Computed values

Crystal; Space group; experimental value; Functional; Remark; Result
RuCo3Y3; #63; -; r2SCAN; -; "max. atomic moment 1.61 Bohr magnetons; μ0M 0.00 T; unsigned degree of spin polarisation at EF 0.00 %; lowest energy among non-FM spin configurations, referenced to FM -17 meV per magnetic atom"
Ni7Co4Fe; #2; -; r2SCAN; -; "max. atomic moment 3.06 Bohr magnetons; μ0M 1.39 T; unsigned degree of spin polarisation at EF 66 %; lowest energy among non-FM spin configurations, referenced to FM 78 meV per magnetic atom"
magnesium chromite; #227; ordered moment 2.63 μB (for Cr, 4.2 K); HSE06; -; "max. atomic moment 2.46 Bohr magnetons; μ0M 0.00 T; lowest energy among non-FM spin configurations, referenced to FM -32 meV per magnetic atom"
crednerite MnCuO2; -; ordered moment 3.03 μB (for Mn, roughly, at 4 K, by neutron diffraction, on a powder); r2SCAN+U+rVV10; -; "max. atomic moment 3.34 Bohr magnetons; μ0M 0.00 T; lowest energy among non-FM spin configurations, referenced to FM -32.4 meV per magnetic atom"
CuY3; #62; -; r2SCAN; -; "max. atomic moment 0.07 Bohr magnetons; μ0M 0.07 T; unsigned degree of spin polarisation at EF 5 %; lowest energy among non-FM spin configurations, referenced to FM 6 meV per magnetic atom"
V3HfO9; #5; -; r2SCAN+U; the magnetic order is undecided; "max. atomic moment 0.67 Bohr magnetons; μ0M 0.07 T; lowest energy among non-FM spin configurations, referenced to FM 0.0 meV per magnetic atom"
Ni5Co2Hf2; #12; -; r2SCAN; the magnetic order is undecided; "max. atomic moment 1.62 Bohr magnetons; μ0M 0.00 T; unsigned degree of spin polarisation at EF 0.00 %; lowest energy among non-FM spin configurations, referenced to FM -2 meV per magnetic atom"
CrNaF4; #14; -; r2SCAN+U; -; "max. atomic moment 2.35 Bohr magnetons; μ0M 0.00 T; lowest energy among non-FM spin configurations, referenced to FM -3 meV per magnetic atom"
βII-lithium manganese orthosilicate; -; -; r2SCAN+U; -; "max. atomic moment 4.08 Bohr magnetons; μ0M 0.00 T; lowest energy among non-FM spin configurations, referenced to FM -5 meV per magnetic atom"
trivanadium pentoxide; #13; ordered moment 1.28 μB (for V, the largest among four V sites, at 1.5 K, by neutron diffraction, on a powder); r2SCAN+U; -; "max. atomic moment 1.53 Bohr magnetons; μ0M 0.71 T; lowest energy among non-FM spin configurations, referenced to FM 9 meV per magnetic atom"
KFe2Al3Si2O12H2; #1; -; r2SCAN; -; "max. atomic moment 3.42 Bohr magnetons; μ0M 0.00 T; lowest energy among non-FM spin configurations, referenced to FM -5 meV per magnetic atom"
CaCu5-type Fe5Y; -; -; r2SCAN; -; "max. atomic moment 2.77 Bohr magnetons; μ0M 1.58 T; unsigned degree of spin polarisation at EF 65 %; lowest energy among non-FM spin configurations, referenced to FM 163 meV per magnetic atom"
FeDy2Si2; #12; -; r2SCAN; 4f moments left out; "max. atomic moment 2.38 Bohr magnetons; μ0M 0.00 T; unsigned degree of spin polarisation at EF 0.00 %; lowest energy among non-FM spin configurations, referenced to FM -77 meV per magnetic atom"
V2CrTe4; #8; -; r2SCAN+rVV10; -; "max. atomic moment 3.32 Bohr magnetons; μ0M 0.55 T; unsigned degree of spin polarisation at EF 95 %; lowest energy among non-FM spin configurations, referenced to FM 17 meV per magnetic atom"
V3ZnO8; #45; -; r2SCAN+U; the magnetic order is undecided; "max. atomic moment 0.70 Bohr magnetons; μ0M 0.079 T; lowest energy among non-FM spin configurations, referenced to FM 0.0 meV per magnetic atom"
AgFe2GaTe4; I-42m; -; r2SCAN+rVV10; -; "max. atomic moment 3.26 Bohr magnetons; μ0M 0.00 T; lowest energy among non-FM spin configurations, referenced to FM -165 meV per magnetic atom"
Mn3Mo3B4; #38; -; r2SCAN; the magnetic order is undecided; "max. atomic moment 2.48 Bohr magnetons; μ0M 0.00 T; unsigned degree of spin polarisation at EF 0.00 %; lowest energy among non-FM spin configurations, referenced to FM -1 meV per magnetic atom"
BeNi3Ti2; #194; -; r2SCAN; -; "max. atomic moment 0.51 Bohr magnetons; μ0M 0.27 T; unsigned degree of spin polarisation at EF 27 %; lowest energy among non-FM spin configurations, referenced to FM 17 meV per magnetic atom"
quadruple perovskite calcium copper ruthenate; -; -; r2SCAN; -; "max. atomic moment 0.95 Bohr magnetons; μ0M 0.29 T; unsigned degree of spin polarisation at EF 100 %"
Ni4Cu3TmO12; #204; -; r2SCAN; 4f moments left out; "max. atomic moment 0.89 Bohr magnetons; μ0M 0.26 T; unsigned degree of spin polarisation at EF 100 %; lowest energy among non-FM spin configurations, referenced to FM 18 meV per magnetic atom"
V2SiO5; #141; -; HSE06; -; "max. atomic moment 1.49 Bohr magnetons; μ0M 0.00 T; lowest energy among non-FM spin configurations, referenced to FM -119 meV per magnetic atom"
V2HfO6; #12; -; HSE06; the magnetic order is undecided; "max. atomic moment 0.72 Bohr magnetons; μ0M 0.00 T; lowest energy among non-FM spin configurations, referenced to FM -1 meV per magnetic atom"
MnCu4Se4; #166; -; r2SCAN; the magnetic order is undecided; "max. atomic moment 4.33 Bohr magnetons; μ0M 0.29 T; unsigned degree of spin polarisation at EF 38 %"
Mo2Cu3O9; #11; ordered moment 0.74 μB (monoclinic P2_1/m, for Cu, 1.6 K, neutron powder diffraction); r2SCAN; -; "max. atomic moment 0.69 Bohr magnetons; μ0M 0.00 T; lowest energy among non-FM spin configurations, referenced to FM -19 meV per magnetic atom"
TcLa6O12; #148; -; r2SCAN; the magnetic order is undecided; "max. atomic moment 0.56 Bohr magnetons; μ0M 0.04 T; lowest energy among non-FM spin configurations, referenced to FM 0.0 meV per magnetic atom"
AgCoHf4; #123; -; r2SCAN; the magnetic order is undecided; "max. atomic moment 1.42 Bohr magnetons; μ0M 0.00 T; unsigned degree of spin polarisation at EF 0.00 %; lowest energy among non-FM spin configurations, referenced to FM -3 meV per magnetic atom"
Ga5Pu; #71; -; r2SCAN; -; "max. atomic moment 5.07 Bohr magnetons; μ0M 0.58 T; unsigned degree of spin polarisation at EF 46 %; lowest energy among non-FM spin configurations, referenced to FM 37.5 meV per magnetic atom"
NiVGe; #62; -; r2SCAN; -; "max. atomic moment 1.72 Bohr magnetons; μ0M 0.00 T; unsigned degree of spin polarisation at EF 0.00 %; lowest energy among non-FM spin configurations, referenced to FM -109 meV per magnetic atom"
Mn2CaO4 marokite; -; ordered moment 3.6 μB (orthorhombic, for Mn, 4.2 K); r2SCAN+U; -; "max. atomic moment 3.30 Bohr magnetons; μ0M 0.00 T; lowest energy among non-FM spin configurations, referenced to FM -33 meV per magnetic atom"
Fe13Ge3; #221; -; r2SCAN; -; "max. atomic moment 2.88 Bohr magnetons; μ0M 2.03 T; unsigned degree of spin polarisation at EF 48 %; lowest energy among non-FM spin configurations, referenced to FM 100 meV per magnetic atom"
V3Te4; #12; -; r2SCAN+rVV10; the magnetic order is undecided; "max. atomic moment 2.15 Bohr magnetons; μ0M 0.00 T; unsigned degree of spin polarisation at EF 0.00 %; lowest energy among non-FM spin configurations, referenced to FM -3 meV per magnetic atom"
CrGeSbO6; #102; -; r2SCAN+U; -; "max. atomic moment 2.42 Bohr magnetons; μ0M 0.00 T; lowest energy among non-FM spin configurations, referenced to FM -2 meV per magnetic atom"